With r2SCAN+rVV10, we obtain for orthorhombic NiZr3 [Cmcm, no. 63] an average DOS within approximately ±0.4 eV of the Fermi level of 1.030 states/eV per atom.

With r²SCAN, we obtain for a neutral Ge antisite on the Mn site (site 3 of 3) in tetragonal Mn3CuLa2Ge4 [P-4m2, no. 115] (30-atom supercell) an average DOS within approximately ±0.4 eV of the Fermi level of 0.406 states/eV per atom, a DOS spin polarization near EF of -29.22 %, a total spin moment ms of the cell of 30.61 Bohr magnetons and a maximum site-projected spin moment of 3.987 Bohr magnetons.

With HSE, we obtain for monoclinic Mo2Ti2Se7Te [Pm, no. 6] an average DOS within approximately ±0.4 eV of the Fermi level of 0.351 states/eV per atom.

Calculations on a neutral Si vacancy (site 2 of 2) in orthorhombic ZnBa2Si3 [Fmmm, no. 69] (24-atom supercell) with HSE yield an average DOS within approximately ±0.4 eV of the Fermi level of 0.371 states/eV per atom.

Calculations on a neutral Pt vacancy in monoclinic PtY4Se2S [P2/m, no. 10] (32-atom supercell) with HSE yield an average DOS within approximately ±0.4 eV of the Fermi level of 0.450 states/eV per atom.

Calculations on Ta substituting for Nb in Nb2WMoSe8 [P-6m2] (1 in 6) with mBEEF yield an average DOS within approximately ±0.4 eV of the Fermi level of 0.393 states/eV per atom.

Calculations on a neutral Mg vacancy in rhombohedral Zn2Au4LaMg [R-3m, no. 166] (32-atom supercell) with r²SCAN yield an average DOS within approximately ±0.4 eV of the Fermi level of 0.409 states/eV per atom.

Calculations on Al substituting for As in SrIr2As2 [I4/mmm] (1 in 10) with BEEF-vdW yield an average DOS within approximately ±0.4 eV of the Fermi level of 0.458 states/eV per atom.

Calculations on a neutral As vacancy in tetragonal Ni9Ge2As [P4/mmm, no. 123] (48-atom supercell) with DFT-LDA yield an average DOS within approximately ±0.4 eV of the Fermi level of 0.828 states/eV per atom.

With GGA-PBEsol, we obtain for a Ti dopant on an Al site in D03 AlCu3 (1 out of 8) an average DOS within approximately ±0.4 eV of the Fermi level of 0.384 states/eV per atom.

With DFT-LDA, we obtain for triclinic Sn3Ti2SSe9 [P1, no. 1] an average DOS within approximately ±0.4 eV of the Fermi level of 0.404 states/eV per atom.

With DFT-LDA, we obtain for tetragonal AuNb2Ta3 [P4/mmm, no. 123] an average DOS within approximately ±0.4 eV of the Fermi level of 0.980 states/eV per atom.

Experimentally, FeNi3 (Pm-3m) has an ordered moment of 2.97 μB (for Fe, neutron diffraction). Calculations on L12 FeNi3 with optB86b-vdW yield an average DOS within approximately ±0.4 eV of the Fermi level of 0.931 states/eV per atom, a DOS spin polarization near EF of -61.31 % and a maximum site-projected spin moment of 2.839 Bohr magnetons.

Calculations on a neutral Zn vacancy (next to 2 Hf and 10 Zn) in tetragonal Zn8Hf [I4/mmm, no. 139] (27-atom supercell) with SOGGA yield an average DOS within approximately ±0.4 eV of the Fermi level of 0.350 states/eV per atom.

Calculations on a Pt dopant on a Rh site in orthorhombic RhScSi3 [Cmmm, no. 65] (10% Pt doping) with r2SCAN+D3(BJ)+SOC yield an average DOS within approximately ±0.4 eV of the Fermi level of 0.385 states/eV per atom.

With HISS, we obtain for a neutral Sn vacancy (site 2 of 2) in TiSn2PtSe8 [P1] (24-atom cell) an average DOS within approximately ±0.4 eV of the Fermi level of 0.065 states/eV per atom.